Compound  Space group  System  Method  Remark  Result  observed
Ge4STe2Se  Pm  -  rVV10  doubtful: the cell and its end members may not have kept one structure  energy of mixing from Ge4SSe3 and Ge4STe3 in the Pm structure 25.39 meV/atom  -
HgS  P63mc  (10-10) slab, 7.2 Å thick film  GGA-PBE  -  ionization potential 5.02 eV  HgS (phase not stated): ionisation energy 5.9 eV (photoelectric threshold)
delta1-MoN  -  substitutional W on the Mo site (WMo), 12.5% W doping  GGA-PBE  -  density of states within about 0.4 eV of the Fermi level 0.567 states/eV per atom  -
W2MoTeS3Se2  -  sheet  GGA-PBEsol  doubtful  electron affinity 3.45 eV  -
LaRu2P2  I4/mmm  -  PW91  -  energy of formation -1.04 eV per atom  -
LuNi2B2C  I4/mmm  (100) slab, 6.9 Å thick film  PW91  -  work function 4.32 eV  -
SnGeSTe  R3m  (11-20) slab, 8.2 Å thick film  GGA-PBEsol  -  mean distance to the nearest neighbour 2.575 Å; distance between the film's outermost nuclei 6.367 Å; shortest distance between two atoms 2.436 Å  -
Si7C  P-43m  neutral H at an interstitial site (H_i), 32 atoms per supercell  PBE+D2  doubtful  density of states within about 0.4 eV of the Fermi level 0.149 states/eV per atom  -
CuAu-ordered InGaSb2  -  -  SevenNet-l3i5 (machine-learned potential)  -  elastic Debye temperature 172.2 K  -
Ta2W2C3N  Fmm2  -  rSCAN  doubtful  density of states within about 0.4 eV of the Fermi level 0.325 states/eV per atom  -
Al2PAs  R3m  -  PET-OMAD-S (machine-learned potential)  -  volume 21.6 Å³ per atom  -
W  Im-3m  -  GGA-PBE  -  volume 16.1 Å³ per atom  volume 15.85 Å³/atom (298 K, diffraction)
Sc3GaO6  R3  -  HSE  -  computed band gap 6.21 eV  -
InScZnO4  R3m  Ge substituting for In, 1 in 4  r²SCAN+D3(BJ)-ATM  -  computed widest gap near the Fermi level 1.972 eV; computed gap between filled and empty levels 0.000 eV  -
WTiO4  Pmmm  -  AM05  -  density of states within about 0.4 eV of the Fermi level 0.466 states/eV per atom  -
θ-TaN  -  (11-20) slab, 10.2 Å thick film  GGA-PBEsol  -  surface energy 3.47 J/m²  -